{"formula": "CsF₄O₂OsRb", "sg": "Cm", "case": "+1.5% equibiaxial strain in (001)", "xc": "r²SCAN", "relative change in the (001) interplanar spacing [%]": -1.392}
{"formula": "AsNaOSr₂", "sg": "P4/mmm", "xc": "SevenNet-l3i5+D3(BJ) (machine-learned potential)", "lowest zone-centre optic mode frequency (negative when imaginary) [cm-1]": 57.31}
{"formula": "Ir₂PtRh", "sg": "Pmm2", "xc": "WC", "calculated energy gap [eV]": 0.00}
{"formula": "KNaTe", "sg": "P-62m", "observed": "KNaTe (Pnma): volume = 33.78 Å³/atom (diffraction)", "xc": "r²SCAN", "volume [Å³ per atom]": 34.0}
{"formula": "RuTa₃W₂", "sg": "Cmm2", "xc": "PBEsol", "density of electronic states g(E) within roughly 0.2 eV on either side of the Fermi level [states/eV per atom]": 0.802, "VRH shear modulus G [GPa]": 98.72, "E_Hill [GPa]": 263.2, "orientationally averaged unscreened plasma frequency [eV]": 5.492, "direction-averaged resistivity scaling figure of merit (ρ_0λ) [10⁻¹⁶ Ω m²]": 9.294, "Hill-averaged Poisson ratio": 0.333}
{"formula": "HgMnSeTe", "sg": "Cm", "xc": "PBEsol", "unit cell dimension a [Å]": 7.406, "cell length b [Å]": 4.361, "lattice parameter c [Å]": 14.22, "mass density [g/cm^3]": 6.683, "nearest-neighbor distance averaged over all atoms [Å]": 2.587, "β (conventional cell) [deg]": 90.74}
{"formula": "A15 RhV₃", "observed": "volume = 13.54 Å³/atom (diffraction)", "xc": "PET-MAD-S 1.6 (machine-learned potential)", "volume [Å³ per atom]": 13.4}
{"formula": "CoGeMnZr", "sg": "F-43m", "xc": "PBEsol", "volume [Å³ per atom]": 13.3}
{"formula": "Ag₂AuF₂S", "sg": "C2/c", "xc": "PBEsol", "mean nearest-neighbour (NN) distance of silver for a coordination number of 2 [Å]": 2.411, "mean nearest-neighbour (NN) distance of gold for a coordination number of 2 [Å]": 2.197}
{"formula": "CGeSi₂", "sg": "P3m1", "case": "+0.8% equibiaxial strain in (0001)", "xc": "r2SCAN+SOC", "density of electronic states g(E) within roughly 0.2 eV on either side of the Fermi level [states/eV per atom]": 0.171, "average electron speed at the Fermi level [10⁵ m/s]": 4.404, "energy relative to the unstrained structure [meV atom⁻¹]": 1.389, "average of the two in-plane principal stresses (tension taken as positive) [GPa]": 1.842}
{"formula": "Cu₂GeS₂Se₂Zn", "sg": "C2", "xc": "HSE03", "E_mix (ref. Cu₂ZnGeSe₄ and Cu₂ZnGeS₄, both I-42m) [meV atom⁻¹]": 4.467}
{"formula": "AlCNSi", "sg": "P3m1", "xc": "PBEsol", "lowest zone-centre optic mode frequency (negative when imaginary) [cm-1]": 242.2, "direction-averaged optical dielectric constant": 5.836, "static refractive index n(0) averaged over directions": 2.416, "double refraction (n_e − n_o)": 0.006}
{"formula": "AlMgS₄Sc", "sg": "Imma", "xc": "HSE06", "calculated min. direct gap [eV]": 2.093}
{"formula": "Bi₂O₄Sr", "sg": "C2/m", "observed": "a = 19.301, b = 4.356, c = 6.105 Å (X-ray powder diffraction, on the paper's own axes), density = 7.392 g/cm³ (from XRD lattice parameters)", "xc": "r2SCAN+D3(BJ)", "unit cell dimension a [Å]": 19.27, "cell length b [Å]": 4.328, "lattice parameter c [Å]": 6.037, "mass density [g/cm^3]": 7.530, "nearest-neighbor distance averaged over all atoms [Å]": 2.126, "β (conventional cell) [deg]": 93.92}
{"formula": "Pt₅ScSi", "sg": "P4/mmm", "xc": "HISS", "calculated energy gap [eV]": 0.00}
{"formula": "Al₂GaN₃", "sg": "I-4m2", "xc": "PET-OMat-S (machine-learned potential)", "average κ_L at 300 K [W/m·K]": 112.2, "κ_ph(300 K) perpendicular to the c axis [W/m·K]": 130.9, "average lattice thermal conductivity of the isotopically pure crystal at 300 K [W/m·K]": 117.5}
{"formula": "AlCu₂Sc₃", "sg": "P4/mmm", "xc": "PBEsol", "volume [Å³ per atom]": 17.3}
{"formula": "Mn₃Pd₂", "sg": "P4/mmm", "xc": "PBEsol", "remark": "not the ground state; doubtful", "C13 [GPa]": 146.4, "C33 [GPa]": 192.4, "C44 [GPa]": 100.6, "largest single-site spin moment (m_max) [μB]": 3.889, "Hill-averaged Poisson ratio": 0.327, "longitudinal wave velocity of the polycrystalline aggregate [km s⁻¹]": 4.943}
{"formula": "Ca₂F₃H₃O₃Zn", "sg": "Cm", "xc": "SevenNet-0+D3(BJ) (machine-learned potential)", "VRH shear modulus G [GPa]": 11.34, "E_Hill [GPa]": 30.65, "largest normal-mode wavenumber at the simulation cell's Brillouin-zone center [cm-1]": 3214, "Hill-averaged Poisson ratio": 0.351, "longitudinal wave velocity of the polycrystalline aggregate [km s⁻¹]": 4.289, "transverse sound velocity v_t of the polycrystalline aggregate [km s⁻¹]": 2.055}
{"formula": "Zr2RuSi2", "sg": "Immm", "case": "+0.5% uniaxial strain along [001]", "xc": "PET-OMat-S (machine-learned potential)", "lowest zone-centre optic mode frequency (negative when imaginary) [cm-1]": 147.2}
{"formula": "AuBa₂IrN", "sg": "P4/mmm", "xc": "PBEsol", "K_0 [GPa]": 73}
{"formula": "Mg₄N₆NbTa", "sg": "C2", "xc": "TASK", "directionally averaged hole effective mass (harmonic mean) [mₑ]": 0.562}
{"formula": "KHS", "sg": "R3m", "xc": "HSE06", "calculated energy gap [eV]": 4.39}
{"formula": "HfMgPdPt", "sg": "F-43m", "xc": "SevenNet-l3i5 (machine-learned potential)", "volume [Å³ per atom]": 17.2}